| compound | symmetry | measured | functional | atomic volume [Å³ per atom] |
|---|---|---|---|---|
| ordered Mg1.5Zn0.5GeO4 | P-3m1 | - | rigid-ion Morse (force field) | 11.3 |
| TiO2 | P42/nmc | TiO2 (P42/mnm): volume 10.41 Å³/atom (diffraction) | r²SCAN | 9.8 |
| Sn2AuLi | P-3m1 | - | PET-OMAD-S (machine-learned potential) | 22.0 |
| MgO | F-43m | MgO (Fm-3m): volume 9.31 Å³/atom (296 K, diffraction) | PBE | 12.2 |
| L12 PtAu3 | Pm-3m | - | EAM (force field) | 17.2 |
| GaAlInP3 | P3m1 | - | r2SCAN+D3(BJ)-ATM | 21.9 |
| ordered Sn0.5Ge0.5SSe | Pm | - | r2SCAN+D3(BJ) | 22.9 |
| GaBSb2 | R3m | - | PBE | 23.9 |
| RhIrO4 | Cmmm | - | PBEsol | 10.4 |
| cubic InP | F-43m | volume 25.03 Å³/atom (diffraction) | PET-OMat-S (machine-learned potential) | 26.5 |
| AlSc2N3 | I4/mmm | - | SevenNet-l3i5 (machine-learned potential) | 10.7 |
| NbBiLiKO6 | R3 | - | MACE-MPA-0 (machine-learned potential) | 13.8 |
| ordered Al0.25Ga0.75P0.25As0.5Sb0.25 | Cm | - | GFN1-xTB (tight binding) | 24.1 |
| YbH2 | Pnma | volume 11.78 Å³/atom (diffraction) | PBEsol | 10.7 |
| TaYBa2O6 | Fm-3m | - | PBE | 15.4 |
| ordered BiSeI0.5Br0.5 | Pmn21 | - | r²SCAN | 33.4 |
| Bi2K | I41/amd | - | PBE | 37.6 |
| PdPtFe2 | Pmmm | - | PBEsol | 13.3 |
| CrB-type SrSi | Cmcm | volume 27.64 Å³/atom (diffraction) | PBE | 27.8 |
| Si2N2O | Cmc21 | volume 11.82 Å³/atom (diffraction) | CHGNet 0.3.0 (machine-learned potential) | 12.2 |
| Si2GeSn | Cm | - | rev-vdW-DF2 | 24.7 |
| In4Ga4As4Bi3Sb | R3m | - | PET-OMat-S (machine-learned potential) | 31.1 |
| ordered ZrSe1.5Te0.5 | Cm | - | PBE+D3(BJ) | 25.5 |
| NaLi3I4 | Pm-3m | - | PBEsol | 27.7 |